Computed values

trigonal ZnMgGeSeBrCl₃ in P3m1, trigonal, S-on-Cl substitution | r2SCAN+rVV10, against HSE06's band edges (remark: relaxed again to a c axis 6% shorter than its try's) | acceptor level above the VBM 0.55 eV | ionization energy of the deepest defect level, measured from the nearer band edge 0.55 eV
Na2FeO4 in Cmcm, (101) surface | r2SCAN+U+rVV10 | surface energy σ 0.58 J m⁻²
monoclinic gadolinium pyrosilicate in C2/m, monoclinic | r2SCAN | volume 13.4 Å³ per atom [experiment: Gd2Si2O7 (P-1): volume = 12.29 Å³/atom (diffraction)]
triclinic InMn₇Ag₇SmF₄₈ in P1, triclinic | r2SCAN+U (remark: 4f moments left out) | magnetic moment 0.22 μB per atom
tetragonal BeHgTe₂ in I-42d, tetragonal, As-on-Te substitution | a hydrogen-like model (on r2SCAN+rVV10's band mass) (remark: a hydrogen-like estimate) | acceptor level above the VBM 0.02 eV | ionization energy of the deepest defect level, measured from the nearer band edge 0.02 eV
orthorhombic NbTaK₂O₆ in Amm2, orthorhombic | r2SCAN | magnetic moment 0.00 μB per atom
triclinic Sn₉Cd₁₁Li₁₈SbHS₃₉ in P1, triclinic | r2SCAN | E_f -0.94 eV atom⁻¹
hexagonal AlGa₂Ni₃ in P-6m2, hexagonal | r2SCAN | E_f -0.44 eV atom⁻¹
trigonal In₁₈Zr₃₆N₁₉ in P3m1, trigonal | r2SCAN | magnetic moment 0.00 μB per atom
orthorhombic lanthanum rhodate in Pnma, orthorhombic | r2SCAN+rVV10 | magnetic moment 0.00 μB per atom
tetragonal AlIn₈As₉ in I-4m2, tetragonal, (211) surface plane | r2SCAN+rVV10 (remark: may be polar) | surface energy σ 0.88 J m⁻²
tetragonal BiYO₄ in I4₁/a, tetragonal | HSE06+D3 | calculated electronic band gap 2.76 eV